compound  space group  functional  volume [Å3/atom]  observed
trigonal Al2EuSi2  P-3m1, #164  PET-OMat-S (machine-learned potential)  21  volume = 21.98 Å³/atom (293 K, diffraction)
gold (Au)  -  RPBE  19  volume = 16.88 Å³/atom (293 K, diffraction)
tetragonal BST50 (BaSrTi2O6)  P4mm, #99  CHGNet 0.3.0 (machine-learned potential)  13  -
Li4BiNi3O8  R-3m  PBE+U  10  -